r2SCAN+U predicts that rhombohedral FeRbF$_{6}$ [R$\bar{3}$] has a formation energy per atom of -2.26 eV/atom.
DFT-r2SCAN gives triclinic Zr$_{7}$Ca$_{2}$O$_{16}$ [P$\bar{1}$] (remark: without LO-TO splitting) a top zone-centre optical mode of 817 cm-1.
DFT-r2SCAN predicts that orthorhombic RhBO$_{3}$ [Cmcm] has an electronic dielectric permittivity ε$_{el}$ (r2SCAN meta-GGA) of 6.49.
DFT-r2SCAN predicts that the (0001) surface of CeInNSe2 [R-3m] has an ionization potential (IP) of 6.63 eV.
DFT-r2SCAN predicts that orthorhombic GeSiN$_{2}$ [Pna2$_{1}$] has a V/N of 13.7 Å^3/atom.
r2SCAN, for the best-conducting or the mean polarisation gives Ge4Mo3N9 [Pm] (remark: above a zero of ε1 at 0.79 eV that is too damped to count) a lowest plasmon energy (best-conducting or mean polarization) of 10.59 eV.
DFT-r2SCAN predicts that orthorhombic ZrIn$_{2}$S$_{4}$ [Imma] has a shear modulus of 11 GPa and an E-modulus of 30 GPa.
r2SCAN+rVV10 gives β-bismuth monoiodide a density of 6.95 g cm⁻³, a formation energy ΔE$_{cp}$ relative to the most competing phases of 13 meV/atom and a cohesive energy (E$_{coh}$) of 2.33 eV/atom.
DFT-r2SCAN predicts that cubic ZnNi$_{3}$C [Pm$\bar{3}$m] has a shear modulus of 60 GPa and an E-modulus of 166 GPa.
DFT-r2SCAN predicts that tetragonal Zr$_{2}$N [P4$_{2}$/mnm] has a shear modulus of 71.4 GPa and an E-modulus of 190 GPa.
r2SCAN+rVV10 gives hexagonal Ag$_{3}$Sr$_{6}$TlTe$_{14}$(11$\bar{2}$2) [P6$_{3}$/mcm] a surface energy σ of 0.51 J m⁻².
strained cells' levels (r2SCAN, without spin-orbit coupling) predicts that rhombohedral Sn$_{2}$SbTe$_{2}$ [R3m] (temperature: 300, bands: hse06, carriers: electrons, doping: 19) has a conduction-band deformation potential of 2.8 eV.
DFT-r2SCAN predicts that DyCoGa5 [P4/mmm] has a V/N of 16.8 Å^3/atom.
DFT-r2SCAN predicts that orthorhombic GaNi$_{2}$Ho$_{6}$ [Immm] has a V/N of 23.7 Å^3/atom.
DFT-r2SCAN predicts that rhombohedral KTaB$_{2}$O$_{6}$ [R$\bar{3}$] has a V/N of 12.5 Å^3/atom.
DFT-r2SCAN predicts that Y2TeS2 [Immm] has a formation energy per atom of -2.18 eV/atom.
a model fitted to full electron-phonon transport (PBEsol, on bands fitted to HSE06's) gives 3C-silicon carbide [F$\bar{4}$3m] (remark: not converged) an optimal orientation-averaged n-type S²σ from a model fitted to full e-ph matrix elements of 140 μW/(cm K²).
DFT-r2SCAN gives triclinic Ta$_{12}$C$_{7}$N [P1] a formation energy per atom of -0.70 eV/atom.
DFT-HSE06 gives cubic PaTlO$_{3}$ [Pm$\bar{3}$m] a computed band gap of 4.13 eV.
r2SCAN+U gives monoclinic V$_{4}$Nb$_{6}$TiO$_{14}$ [C2/c] (gap: HSE06, wavelength: 589, thickness: 500) a computed Kane energy parameter of the lowest vertical band-to-band transition of 0.75 eV.
r2SCANh predicts that monoclinic yttrium titanium tantalate [P2/m] has a V/N of 12.4 Å^3/atom.
DFT-HSE06 predicts that KNaCaSiS4 [P21212] has a V/N of 23.5 Å^3/atom.
DFT-r2SCAN predicts that hexagonal Al$_{5}$GeO$_{2}$N$_{5}$ [P6$_{3}$mc] has a V/N of 10.1 Å^3/atom.
DFT-HSE06 predicts that wurtzite cadmium telluride has a computed min. direct gap of 1.55 eV. Experimentally, CdTe (P63mc) has a band gap of 1.47 eV (film, UV-Vis absorption).